- Hf3Ge2 (space group P4/mbm, no. 127): hybrid DFT (HSE06) average volume per atom 18.8 A^3/atom
- RuPt2Ni2Co5 (space group P4mm, no. 99): PET-OMat-S (machine-learned potential) average volume per atom 12.3 A^3/atom
- VWB4 (space group Pmmm, no. 47), -1% uniaxial strain along [100]: HISS+SOC average volume per atom 8.0 A^3/atom
- Sc3PO2 (space group C2/c, no. 15): MACE-MPA-0 (machine-learned potential) average volume per atom 13.3 A^3/atom
- C26H16O2 (space group P21/c, no. 14): r²SCAN+D3(BJ) average volume per atom 9.6 A^3/atom [observed: volume 10.26 Å³/atom (296 K, diffraction)]
- Ti4CoAu (space group P4/mmm, no. 123): DFT (r2SCAN) average volume per atom 15.7 A^3/atom
- Cr5Ir (space group P4/mmm, no. 123): MACE-MPA-0 (machine-learned potential) average volume per atom 12.4 A^3/atom
- SrMg3PbN4 (space group P1, no. 1), Cm order with 36% unlike pairs: DFT (r2SCAN) average volume per atom 14.6 A^3/atom
- MgCu2SiS2TeSe (space group Cm, no. 8), Cm order with 67% unlike pairs: DFT (PBEsol) average volume per atom 21.0 A^3/atom
- SmGd2AlN (space group P4/mmm): PET-OMat-S (machine-learned potential) average volume per atom 23.0 A^3/atom
- CdWN2 (space group P63/mmc, no. 194): DFT (PBEsol) average volume per atom 11.2 A^3/atom
- silicon(IV) sulfide (space group I4/mcm, no. 140): r²SCAN+D3(BJ) average volume per atom 26.0 A^3/atom [observed: SiS2 (I-42d): volume 21.34 Å³/atom (diffraction)]
- InGe (space group F-43m, no. 216): DFT (r2SCAN) average volume per atom 29.0 A^3/atom
- simple cubic arsenic: SCAN+rVV10 average volume per atom 19.4 A^3/atom [observed: As (R-3m): volume 21.33 Å³/atom (78 K, diffraction)]
- Ta2In (space group I4/mmm, no. 139): PET-OMat-S (machine-learned potential) average volume per atom 19.3 A^3/atom
- Mn2Ta2CSi2 (space group I4/mmm): DFT (PBEsol) average volume per atom 12.5 A^3/atom
- Ga4As3Bi (space group P-43m, no. 215): PET-OMAD-S (machine-learned potential) average volume per atom 24.8 A^3/atom
- In5PAs4 (space group Imm2, no. 44): optB88-vdW average volume per atom 29.4 A^3/atom
- Ni4AgPdSn8 (space group C2/m, no. 12), -2% biaxial strain in the (001) plane: r²SCAN+rVV10 average volume per atom 18.8 A^3/atom
- Cu3GaS6 (space group Cmmm, no. 65): DFT (PBEsol) (remark: doubtful) average volume per atom 17.3 A^3/atom
- Nb2Mo5 (space group C2/m, no. 12), -3% biaxial strain in the (001) plane: DFT (PBEsol) average volume per atom 15.3 A^3/atom
- XeC2O4F2 (space group C2/m, no. 12), at 6 GPa: rVV10 average volume per atom 13.3 A^3/atom
- carbon bisulfide (space group Cmce, no. 64): DFT-LDA (remark: doubtful: it relaxed to a cell whose proportions differ from the given one's by over 8%) average volume per atom 21.5 A^3/atom
- Ba2ZrGeO6 (space group P4/mmm, no. 123), P4/mmm order with 33% unlike pairs: MACE-MPA-0 (machine-learned potential) average volume per atom 14.1 A^3/atom